First-principles data

Mo5V [#65]; r²SCAN; bulk modulus B0: 262 GPa
TiAs2 (titanium diarsenide) [#58]; r²SCAN; bulk modulus B0: 113 GPa
Co2Mn5 [#166]; r²SCAN; bulk modulus B0: 115 GPa
Co3MnZrSc [#160]; r²SCAN; bulk modulus B0: 131 GPa
Al3Ho2 [#43]; r²SCAN; bulk modulus B0: 77 GPa
Nb2Ge [Pnma]; r²SCAN; bulk modulus B0: 188 GPa
Cu2SrGeS4 [#121]; r2SCAN+rVV10; bulk modulus B0: 64 GPa
BiPdBa [#62]; GGA-PBEsol; bulk modulus B0: 53 GPa
SrBiO5N [#63]; r²SCAN; bulk modulus B0: 47 GPa
Ga14AlTiO24 [P1]; r²SCAN; bulk modulus B0: 181 GPa
pyrochlore Ir2La2O7; GGA-PBEsol; bulk modulus B0: 202 GPa
GaGe2Bi [I-42d]; r2SCAN+rVV10; bulk modulus B0: 55 GPa
Ni7Bi16CaO48 [#12]; r2SCAN+U; bulk modulus B0: 148 GPa
NbScN2 [#123]; r2SCAN+rVV10; bulk modulus B0: 276 GPa
HfPtZn [Pnma]; GGA-PBEsol; bulk modulus B0: 158 GPa
Rh2Mg9Ba [#141]; r²SCAN; bulk modulus B0: 46 GPa
Zn4NaAs3 [#166]; r²SCAN; bulk modulus B0: 49 GPa
AlVO3 [R-3]; r2SCAN+U+rVV10; bulk modulus B0: 243 GPa
WGa15Cu16Se24S8 [#1]; r²SCAN; bulk modulus B0: 73 GPa
monoclinic gallium(III) sulfide [#9]; r2SCAN+rVV10; bulk modulus B0: 43 GPa; vs measured: bulk modulus 47 GPa (powder, high-pressure X-ray diffraction)
LiC5O4NH8 [#1]; r2SCAN+D4; bulk modulus B0: 34 GPa
Sn4Ti7 [#12]; r2SCAN+rVV10; bulk modulus B0: 106 GPa
YCu11Al [C2/m]; r²SCAN; bulk modulus B0: 135 GPa
VMgNaO4 [#62]; r2SCAN+U; bulk modulus B0: 90 GPa